Computed values

DD-r2SCANH run on rhombohedral FrKI2 [R-3m, no. 166], -1.5% biaxial strain in the (0001) plane finished: calculated lowest direct bandgap = 6.161 eV
DFT (PBEsol) run on tetragonal SrAl2Te4 [I422, no. 97], -2.25% biaxial strain in the (001) plane finished: calculated lowest direct bandgap = 1.468 eV
HISS run on rhombohedral NaBiS2 [R-3m, no. 166], on the lattice of CuBiS2 finished: calculated lowest direct bandgap = 2.817 eV; vs expt.: NaBiS2 (alloy, Fm-3m): band gap 1.4 eV (nanostructure, optical absorption)
GW (G0W0@PBE) run on trigonal ZnS [P3m1, no. 156], +1.6% biaxial strain in the (0001) plane finished: calculated lowest direct bandgap = 3.187 eV; vs expt.: unstrained ZnS (zincblende, F-43m): band gap 3.8 eV (direct)
OFR2 run on rhombohedral LiGePSe [R3m, no. 160] finished: calculated lowest direct bandgap = 0.211 eV
SCAN run on tetragonal HfO2 [P42/nmc, no. 137], -1.2% biaxial strain in the (001) plane finished: calculated lowest direct bandgap = 5.290 eV; vs expt.: unstrained HfO2 (monoclinic, P21/c): smallest direct gap 5.61 eV (powder, 300 K, diffuse reflectance)
MN12-L run on tetragonal Sr2AlO3H [I4mm, no. 107], -1.5% biaxial strain in the (110) plane finished: calculated lowest direct bandgap = 4.676 eV
r2SCAN0 run on tetragonal CsAgHgSe2 [I-4m2, no. 119] finished: calculated lowest direct bandgap = 1.928 eV